Calculated properties

At the PBEsol level, MnZnCr3AlSe8 (space group R3m, No. 160) shows an average volume per atom of 21 Å3/atom.
At the MACE-MPA-0 (machine-learned potential) level, CaPbY4O8 (space group F-43m, No. 216) shows an average volume per atom of 17 Å3/atom.
According to r2SCAN, Pb6CdSnSe8 (space group P2/m, No. 10) (-1.5% uniaxial strain along [100], other dimensions held) has an energy relative to the unstrained structure of 1.885 meV atom⁻¹ and a uniaxial tensile stress (negative in compression) of -1.351 GPa.
At the MACE-MPA-0 (machine-learned potential) level, scandia (space group Pbcn, No. 60) shows an average volume per atom of 12 Å3/atom. In experiments on Sc2O3 (Ia-3), the volume is 11.80 Å³/atom (diffraction).
According to MACE-MPA-0 (machine-learned potential), La2FeAlO6 (space group C2/m, No. 12) (+3% biaxial strain in the (001) plane) has an energy relative to the unstrained structure of 19.55 meV atom⁻¹ and a direction-averaged in-plane stress σip (positive for tension) of 8.536 GPa.
According to HSEsol, ScGe3S6H3 (space group R3m) has a computed band gap of 2.1 eV.
According to LAK, Ba3ZrTi2O9 (space group Cmmm, No. 65) (at 6 GPa) has a me* of 0.73 m_0.
According to r2SCAN, NaBiAg2Cl6 (space group R3, No. 146) (at 6 GPa) (remark: doubtful) has a mh* (harmonic average over directions) of 5.096 m_0.
According to PBEsol, Y3MoSe6 (space group R-3, No. 148) (remark: doubtful) has a magnetic moment of 0.2 μB per atom.
According to r2SCAN+rVV10, Ti2ZrSe2Te4 (space group P3m1, No. 156) (-0.8% biaxial strain in the (0001) plane) has an average volume per atom of 27 Å3/atom.
According to OFR2, SrPdSb3 (space group I4mm) has an enthalpy of formation of -0.5 eV/atom.
According to HSE06, Lu2ZnGe2 (space group Immm) (remark: without LO-TO splitting) has a top zone-centre optical mode of 225 1/cm.